First-principles data

Compound  Symmetry  System  Theory  Remark  Atomic volume [Å³ per atom]  expt.
SnNi2Sc2  Immm  -  DFT (r2SCAN)  -  17.1  SnNi2Sc2 (P4/mbm): volume = 17.00 Å³/atom (diffraction)
InGe2Te3  P-3m1  -  DFT (PBEsol)  -  26.8  -
D022 HfAl3  I4/mmm  -  DFT (PBEsol)  -  16.9  -
Al3AsSb2  P3m1  at 1 GPa  PET-OMat-S (machine-learned potential)  -  27.4  -
Pt3Co  C2/m  (001) plane strained biaxially by +3.6%  DFT (r2SCAN)  -  15.0  unstrained Pt3Co (Pm-3m): volume = 14.06 Å³/atom (diffraction)
WHf  Fd-3m  -  DFT (r2SCAN)  -  18.1  -
AgMgSb  F-43m  -  WC  -  23.2  AgMgSb (I-4c2): volume = 22.27 Å³/atom (diffraction)
Mo3TiCN3  P3m1  -  SevenNet-l3i5 (machine-learned potential)  -  10.2  -
ZnCd2BeTe4  R3m  -  BEEF-vdW  -  31.7  -
BaAsF  Cmcm  (001) plane strained biaxially by +1%  r²SCAN+SOC  -  24.4  -
K2NiF4-type MnSr2O4  -  (100) plane strained biaxially by -1.2%  DFT (PBEsol)  not the ground state  12.4  unstrained MnSr2O4 (I4/mmm): volume = 12.80 Å³/atom (diffraction)
HfSe  P-6m2  -  MS-PBEl  -  19.1  -
Ni3Ta4  P6/mmm  -  DFT (LDA)  -  14.0  -
inverse perovskite SnCa3O  -  -  DFT (r2SCAN)  -  22.4  volume = 22.59 Å³/atom (diffraction)
LiGaGeSeS3  P1  -  PET-OMat-S+D3(BJ) (machine-learned potential)  -  21.9  -
BiSeI  P6_3mc  -  PET-OMAD-S+D3(BJ) (machine-learned potential)  -  31.2  BiSeI (Pnma): volume = 32.34 Å³/atom (293 K, diffraction)
SiGe  P-6m2  at 6 GPa  PET-OMat-S (machine-learned potential)  -  20.5  -
Hf2Sb  Fmmm  -  DFT (PBEsol)  -  21.4  -
Al3PdTaTi  Amm2  -  WC  -  15.6  -
GeSi5N8  F-43m  ε_[111] = -0.8%, uniaxial  GFN1-xTB (tight binding)  -  9.2  -
Sn3Ge4C  P3m1  at 1.5 GPa  DFT (PBEsol)  -  23.3  -
Zn3Cu  P63/mmc  -  DFT (PBEsol)  -  13.0  -
Pt2SnHfSe8  P2/m  -  r²SCAN+rVV10  -  23.8  -
Ge2TeSe  Pm  -  PET-OMAD-S (machine-learned potential)  -  24.7  -
SnSi8C  R3m  -  BEEF-vdW  -  19.8  -
Ge5SiN8  F-43m  -0.75% biaxial strain in the (111) plane  DFT (r2SCAN)  -  9.5  -
AlGaCu2S2Se2  C2  -  DFT (PBEsol)  -  19.7  -
LaH2Br  R-3m  at 3 GPa  r²SCAN+D3(BJ)  -  17.3  -
Zn2Rh4HfSi  P4/mmm  -  DFT (PBEsol)  -  13.8  -
PdNb2  Fmmm  (100) plane strained biaxially by +0.5%  DFT (PBEsol)  -  16.4  -
Cd2AsI  I-42d  -  DFT (PBEsol)  -  32.9  -
Hf3ScN2S2  P3m1  -  hybrid DFT (HSE06)  -  14.2  -